Simulation summary

- η-Ti4Ni2O: MS2 unit-cell edge length a 11.258 Å; vs measured: a = 11.3 Å (E9_3)
- hexagonal Na3Sb: r2SCAN-L unit-cell edge length a 5.294 Å, lattice constant c 9.409 Å; vs measured: a = 5.366 Å (Na3As type)
- OsGe2 [C2/m]: r2SCAN-L unit-cell edge length a 9.045 Å, b-axis lattice constant 3.135 Å, lattice constant c 7.737 Å, lattice angle β 119.27 degrees
- Li2MoO3(TeO3) [P21/c]: PBEsol unit-cell edge length a 5.339 Å, b-axis lattice constant 13.046 Å, lattice constant c 8.418 Å, lattice angle β 124.97 degrees
- IrSe2 [Pnma]: LDA unit-cell edge length a 20.768 Å, b-axis lattice constant 3.737 Å, lattice constant c 5.887 Å; vs measured: a = 20.94, b = 3.74, c = 5.93 Å (diffraction, on the paper's own axes)
- MgGa2S4 [C2/c]: PBE unit-cell edge length a 13.042 Å, b-axis lattice constant 22.859 Å, lattice constant c 6.467 Å, lattice angle β 108.34 degrees
- fcc Cu: LAK unit-cell edge length a 3.656 Å; vs measured: a = 3.61 Å (fcc, 298 K)
- spinel-type K2Cd(CN)4: HSEsol unit-cell edge length a 12.812 Å; vs measured: a = 12.87 Å (H1_1 (spinel type), diffraction)
- orthorhombic BaI2: SCAN unit-cell edge length a 8.952 Å, b-axis lattice constant 5.342 Å, lattice constant c 10.745 Å; vs measured: a = 8.922, b = 5.304, c = 10.695 Å (quoted from Brackett et al., on the paper's own axes)
- orthorhombic IrSi: revTPSS unit-cell edge length a 5.546 Å, b-axis lattice constant 3.163 Å, lattice constant c 6.321 Å; vs measured: a = 5.558, b = 3.211, c = 6.273 Å (diffraction, on the paper's own axes)
- Mn3Ta2O8 [I41/a]: LDA unit-cell edge length a 11.014 Å, lattice constant c 9.641 Å; vs measured: a = 11.213, c = 9.772 Å (100 K, diffraction)
- brown phase BaNd2CuO5: r2SCAN+U unit-cell edge length a 6.718 Å, lattice constant c 5.834 Å; vs measured: a = 6.703, c = 5.819 Å (diffraction)
- rock-salt LiCl [Fm-3m]: BLYP unit-cell edge length a 5.231 Å; vs measured: a = 5.13 Å (cF8)
- CaZn2P2 [P-3m1]: rVV10 unit-cell edge length a 4.055 Å, lattice constant c 6.850 Å; vs measured: a = 4.038, c = 6.836 Å (trigonal P-3m1 Zintl phase, powder X-ray diffraction refinement)
- AgAuTe4 [P2/c]: vdW-DF3-opt2 unit-cell edge length a 8.928 Å, b-axis lattice constant 4.429 Å, lattice constant c 10.220 Å, lattice angle β 124.37 degrees; vs measured: b = 4.478 Å (X-ray structure refinement, on the paper's own axes)
- α-Bi: r2SCAN+D4 unit-cell edge length a 4.521 Å, lattice constant c 12.180 Å; vs measured: a = 4.546, c = 11.862 Å (rhombohedral layered (hexagonal setting), single crystal, 300 K, X-ray diffraction)